Calculated properties

- weissbergite (TlSbS2) (space group P-1): revPBE+D3 (remark: D3 may have made this false) calculated E$_{g}$^dir 1.47 eV; vs measured: smallest direct gap = 1.69 eV (300 K, reflectivity)
- Nd2Te3 (space group Pnma): MS2 length of lattice vector a 12.265 Å, b lattice parameter 4.391 Å, cell parameter along the c axis 11.832 Å; vs measured: a = 12.186, b = 4.387, c = 11.869 Å (153 K, diffraction, on the paper's own axes)
- Be2SiO4 (space group R-3): r2SCAN0 calculated band gap E$_{g}$ 9.16 eV; vs measured: band gap = 8.5 eV (single crystal, 300 K, estimate from VUV reflection and luminescence excitation spectra)
- Ir$_{2}$Ce (space group Fd$\bar{3}$m): rev-vdW-DF2 formation energy -0.77 eV atom⁻¹
- TlGaTe2 (space group I4/mcm): HSE06, corrected for spin-orbit coupling calculated E$_{g}$^dir 0.81 eV
- Pb (space group Fm-3m): PBE+D3 volume 30.5 Å3/atom; vs measured: volume = 30.32 Å³/atom (diffraction)
- CoB (cobalt monoboride) (space group Pnma): PBE+D3 calculated band gap E$_{g}$ 0.00 eV; vs measured: band gap = 0 eV (a metal, no gap)
- Fe2P-type dinickel phosphide: r²SCAN volume 10.9 Å3/atom; vs measured: volume = 11.17 Å³/atom (diffraction)